Calculated properties

hexagonal CaC12 (P6/mmm) | DFT-r2SCAN | theoretical bandgap energy 0.0 eV; vs measured: CaC12 (simple cubic): band gap 0 eV (a metal, no gap)
rhombohedral MgZn3C4N8 (R-3m) | DFT-HSE06 | theoretical bandgap energy 3.4 eV
orthorhombic Ca2ZrO4 (Pbam), (1 0 0)-oriented surface, film thickness 14.2 Å | DFT-HSE06 | theoretical bandgap energy 3.7 eV
tetragonal LaSnSe (I4/mmm), (1 0 0)-oriented surface, film thickness 6.3 Å | DFT-HSE06 | theoretical bandgap energy 0.0 eV
Ta3Nb4Rh, (110)-oriented slab, thickness: approx. 9 Å | HISS | theoretical bandgap energy 0.0 eV
Au8Sb, (110)-oriented slab, t ≈ 13 Å, outermost Au atoms replaced with Pd | DFT-PBEsol | theoretical bandgap energy 0.0 eV
monoclinic Rb2SnZn2Te4 (C2/m), (0 1 0)-oriented surface, film thickness 6.7 Å | HISS+SOC | theoretical bandgap energy 1.7 eV
Hf2TaSi2, (100)-oriented slab, approximately 14 Å thick, indexed in the ordered unit cell, with Zr on the outermost Hf sites | DFT-r2SCAN | theoretical bandgap energy 0.0 eV
Co5Pd3 (R3m) | DFT-r2SCAN | theoretical bandgap energy 0.0 eV
orthorhombic Ga2Te5 (digallium pentatelluride) (Cmc21) | HSE06+D3 | theoretical bandgap energy 1.3 eV; vs measured: Ga2Te5 (I4/m): smallest direct gap 1.36 eV (film, optical absorption corrected for scattering)
baddeleyite-type scandium oxide fluoride, (0 1 0)-oriented surface, film thickness 10.2 Å | DFT-HSE06 | theoretical bandgap energy 3.5 eV
hexagonal MnCoGe (P63/mmc), (10-10)-oriented surface, film thickness 7.0 Å | DFT-HSE06 | theoretical bandgap energy 0.0 eV
rhombohedral Cd2HgZn2Se5 (R3m) | DFT-r2SCAN | theoretical bandgap energy 0.6 eV
orthorhombic Cd2GePbAs4 (Fmm2) | v2-sregTM | theoretical bandgap energy 0.0 eV
cubic Ca6HfSe8 (Fm-3m) | evGW0@r2SCAN | theoretical bandgap energy 3.5 eV
rhombohedral SiP (silicon monophosphide) (R-3m), atomically thin sheet, number of layers: 2 | vdW-DF2 | theoretical bandgap energy 1.4 eV; vs measured: bulk SiP (Cmc21): band gap 1.71 eV
monoclinic Ag5F3Br2 (C2/m), (1 0 0)-oriented surface, film thickness 10.3 Å | HSEsol+SOC | theoretical bandgap energy 1.4 eV
tetragonal Nb2Co2In (P4/mbm), (1 0 1)-oriented surface, film thickness 8.4 Å | DFT-r2SCAN | theoretical bandgap energy 0.0 eV
orthorhombic SrO2 (strontium dioxide) (Immm), (0 1 0)-oriented surface, film thickness 10.9 Å | GW (G0W0 from r2SCAN) | theoretical bandgap energy 4.6 eV
Rb2Al2SeS3 (P1) | HSE12s | theoretical bandgap energy 4.2 eV
trigonal Fe2Ga3 (P-3m1) | DFT-HSE06 | theoretical bandgap energy 0.0 eV
Ag5Zn2Ga4 (C2/m), (100) surface, 9.2 Å film | BEEF-vdW | theoretical bandgap energy 0.0 eV
tetragonal Ba2Pb2HfZr3O12 (P-4m2) | DFT (LDA) | theoretical bandgap energy 2.9 eV
tetragonal Ca2CuAgTe2F2 (P-4m2) | SOGGA | theoretical bandgap energy 1.3 eV
Co3Ga2Sn2 (C2/m) | DFT-r2SCAN | theoretical bandgap energy 0.0 eV
tetragonal BaRhB (P4/nmm) | DFT-HSE06 | theoretical bandgap energy 0.0 eV
Ca4Al2N, (110)-oriented slab, approximately 8 Å thick, indexed in the ordered unit cell, with Sr on the outermost Ca sites | DFT-HSE06 | theoretical bandgap energy 0.0 eV
rhombohedral CdZn2S3 (R3m), (11-20)-oriented surface, film thickness 3.9 Å | DFT-HSE06 | theoretical bandgap energy 3.7 eV
monoclinic MgFeF4 (C2/c) | r2SCAN+rVV10 | theoretical bandgap energy 1.2 eV
tetragonal MgZr2Ti (P4/mmm), (1 1 0)-oriented surface, film thickness 4.3 Å | DFT-HSE06 | theoretical bandgap energy 0.0 eV
monoclinic ZrTi4Mn (C2/m), (1 1 0)-oriented surface, film thickness 7.8 Å | DFT-r2SCAN | theoretical bandgap energy 0.0 eV
V2MoRu3 (P4/mmm), (101) surface, 11.1 Å film | SOGGA | theoretical bandgap energy 0.0 eV